DFT results

Within GGA-PBEsol, N_O (site 2 of 6) in ordered Hf₀.₇₅Zr₀.₂₅O₂ in Pmm2 (3.12% N) is found to have a lattice constant a of 3.605 Å, a lattice constant b of 7.091 Å, a lattice constant c of 5.196 Å, a mean distance from the doped site to its 2 nearest neighbours of 2.104 Å and a change in volume per atom of 0.750 %.
V_P[0] (site 1 of 2) in ordered GaP₀.₅As₀.₅ in R3m (32-atom cell, from the pure elements) was studied in PET-MAD-S 1.6 (machine-learned potential), where its formation energy equals 3.70 eV.
V_Ti[0] (site 1 of 2) in BST50 in R3m (30-atom cell) was studied in GGA-PBE, where its net spin moment of the cell equals 3.999 μB and its largest spin moment on one atom equals 0.767 μB.
Within GGA-PBEsol, Al_Co in CoCu in R3̄m (12.5% Al) is found to have a density of states within about 0.4 eV of the Fermi level of 0.919 states/eV per atom, a spin polarisation near the Fermi level of -60.53 %, a net spin moment of the cell of 10.23 μB and a largest spin moment on one atom of 1.588 μB.
In experiments on SeO3 (P-421c), the volume is 15.32 Å³/atom (diffraction). SeO3 in C2/m was studied in PET-OMAD-S+D3(BJ) (machine-learned potential), where its volume equals 11.8 Å³ per atom.
Within rev-vdW-DF2, InGaAl₂Se₆ in R3 is found to have a calculated gap between filled and empty levels of 0.185 eV.
Within r2SCAN meta-GGA, V_S[0] (next to 4 Cd) in Cd₃Hg₃S₂Se₄ in P3m1 (36-atom cell) is found to have a calculated widest gap near the Fermi level of 0.368 eV and a calculated gap between filled and empty levels of 0.368 eV.
Ti₃SiC₄ in P4̄3m was studied in GGA-PBEsol, where its longitudinal speed of sound in a polycrystal equals 8.060 km/s, its transverse speed of sound in a polycrystal equals 3.557 km/s and its elastic Debye temperature equals 518.5 K.
Within DFT-LDA, ordered Cd₀.₂Mg₀.₈S in Cm is found to have a calculated widest gap near the Fermi level of 2.076 eV and a calculated gap between filled and empty levels of 2.076 eV.
SrCaGaTaO6 in I-4 was studied in GGA-PBEsol (remark: doubtful), where its hole mass (harmonic mean over directions) equals 2.013 m_e.
Within PET-OMat-S (machine-learned potential), a neutral As vacancy (site 4 of 6) in Zr2As3P in Pm (24-atom cell, from the pure elements) is found to have a formation energy of 2.11 eV.
Within GGA-PBEsol, the (11-20) surface of In2NAs in R3m (5.8 Å film) is found to have a mean distance to the nearest neighbour of 2.243 Å, a distance between the film's outermost nuclei of 4.847 Å and a shortest distance between two atoms of 2.076 Å.
Within PBE+D3, a sheet of 1T-SnSe2 in P-3m1 (5 layers) is found to have an ionization energy of 5.82 eV.
diamond-cubic germanium in Fd3̄m was studied in WC, where its density of states within about 0.2 eV of the Fermi level equals 0.019 states/eV per atom.
Within GGA-PBEsol, Liᵢ[0] in SnGeSiN₄ in Cc (28-atom cell) is found to have a largest shift of a host atom of 0.208 Å.
In₄As₃N in Pm3̄m was studied in GGA-PBEsol (remark: doubtful), where its density of states within about 0.4 eV of the Fermi level equals 0.478 states/eV per atom.